Simulation summary

Formula	Symmetry	Case	Method	Remark	Result	observed
Na3LuY2(P2S6)3	P1	-	r²SCAN+rVV10	-	atomic volume 23 Å³/atom	-
CdAl2SeS3	Pnma	-	HSE06+D3	-	atomic volume 23 Å³/atom	-
LiInSiO4	Pnma, #62	-	r2SCAN meta-GGA	-	bulk modulus 112 GPa	-
niobium arsenide	I4_1md, #109	(1 0 7)-oriented surface	r2SCAN meta-GGA	-	surface energy σ 2.0 J/m2	-
magnesium ferrite	R-3m, #166	(0 0 1)-oriented surface	r²SCAN+U+rVV10	-	surface energy σ 0.4 J/m2	-
Y6AlGe2S14	P3, #143	-	HSE06 hybrid DFT	-	calculated band gap including spin-orbit coupling 1.93 eV	-
AcAl4	I4/mmm, #139	elements: metals	r2SCAN meta-GGA	-	lowest E_f (antisite pair) 4.34 eV	-
In5Ga3O12	P6_3/mmc, #194	-	HSE06 hybrid DFT	-	calculated min. direct gap 3.06 eV; calculated band gap including spin-orbit coupling 2.98 eV; ρ 6.79 g/cm3; energy above the lowest-energy combination of other phases 30 meV atom⁻¹	-
RaSc2Os	Cmcm, #63	-	r2SCAN meta-GGA	-	atomic volume 34 Å³/atom	-
LiV6Cu7	C2/m, #12	(0 0 1)-oriented surface	r2SCAN meta-GGA	-	surface energy σ 1.4 J/m2	-
PbSnTe2	P4/mmm, #123	-	HSE06 hybrid DFT	-	calculated min. direct gap 0.28 eV	-
Mg2SeS3	P2_1, #4	-	evGW0	-	calculated VBM–CBM gap 4.0 eV	-
SnGe9	I-4	-	HSE06 hybrid DFT	-	magnetization M 0.0 Bohr magnetons per atom	-
Ba6Pt2Se	C2/m, #12	-	r²SCAN+rVV10	-	G 7 GPa; Young's modulus 17 GPa	-
MgHf7C4N4	R3m, #160	-	DFT-LDA	-	ρ 12.42 g/cm3; energy above the lowest-energy combination of other phases 59 meV atom⁻¹; density of states at the Fermi level 0.14 per eV per atom	-
Ba3SnTe4	R3m, #160	-	HSE06 hybrid DFT	-	calculated VBM–CBM gap 1.6 eV	-
VO2F	Cc	-	r²SCAN+rVV10	-	ρ 3.65 g/cm3; energy above the lowest-energy combination of other phases 52 meV atom⁻¹; E_coh 5.50 eV/atom	-
Li2Nb4O11	C2/c, #15	-	HSE06 hybrid DFT	-	calculated VBM–CBM gap 4.2 eV	-
Ba2LaIn4B4N4	R3m	-	r2SCAN meta-GGA	the magnetic order is undecided	maximum local moment m_max 0.06 Bohr magnetons; saturation magnetization 0.03 T; magnitude of the spin polarization at the Fermi level 57 %	-
KMn5Ge3	P4/mmm, #123	-	r2SCAN meta-GGA	-	maximum local moment m_max 3.79 Bohr magnetons; saturation magnetization 0.81 T; magnitude of the spin polarization at the Fermi level 34 %; energy of the lowest non-ferromagnetic order relative to the ferromagnetic state -87 meV per magnetic atom	-
In2Ga7AlAs10	P1, #1	start: r²SCAN	G0W0@r²SCAN	-	minimum over k of E_c(k) − E_v(k) in r2SCAN-based G0W0 1.42 eV; minimum direct gap minus fundamental gap from G0W0 on top of r2SCAN 0.00 eV	-
Nd5NSe4	P2_1/m, #11	-	r2SCAN meta-GGA	4f moments left out	magnetization M 0.0 Bohr magnetons per atom	-
LaSc4S6	Cmcm	-	r2SCAN meta-GGA	-	ρ 3.88 g/cm3; energy above the lowest-energy combination of other phases 15 meV atom⁻¹; E_coh 5.68 eV/atom; density of states at the Fermi level 0.36 per eV per atom	-
TaWMoAl	Pmmm	(211) surface	r2SCAN meta-GGA	-	work function 4.2 eV	-
PtW7F48	Pm, #6	-	HSE06 hybrid DFT	-	calculated VBM–CBM gap 1.6 eV	-
Zn2GeO4	P4122	-	r2SCAN meta-GGA	-	atomic volume 10 Å³/atom	Zn2GeO4 (R-3): volume 13.41 Å³/atom (diffraction)
Ta4Co5Sb5	I-4, #82	substitutional Fe impurity at the Co site (Fe_{Co})	r²SCAN, against HSE06's band edges	-	acceptor energy level E_A measured from the top of the valence band 0.83 eV; depth of the deepest CTL from the closest band edge 0.69 eV; peak position of the acceptor luminescence band 0.60 eV; defect capture barrier E_b (classical) 0.40 eV	-
LiMg4RhF12	P2_12_12, #18	-	r2SCAN meta-GGA	-	G 45 GPa; Young's modulus 117 GPa	-
BaZr2As	Cmcm, #63	-	r2SCAN meta-GGA	-	formation energy from the elements -0.7 eV/atom	-
Al2GeO4F2	P4_2/mnm, #136	-	r2SCAN meta-GGA	-	bulk modulus 208 GPa	-
GeSiO4	C222_1, #20	-	DFT (PBEsol)	-	bulk modulus 17 GPa	-
Cu16B16PoSe16S15	P1, #1	-	r²SCANh	-	atomic volume 16 Å³/atom	-